Calculated properties

Formula & Symmetry & Method & Result & experiment \\
\hline
Y₃CuSi₂Al₃ & P-62m & PBEsol & bulk modulus 94 GPa & - \\
AgAlBaGe₂ & I-4m2 & PBEsol & resistivity times mean free path, ρλ (along c) 32.55 10⁻¹⁶ Ω m² & - \\
ZrGeO4 & Pmn21 & PBEsol & volume 11 Å³/atom & ZrGeO4 (I41/a): volume 10.41 Å³/atom (diffraction) \\
Ni₂Sc₂Si & Immm & PBEsol & bulk modulus 132 GPa & - \\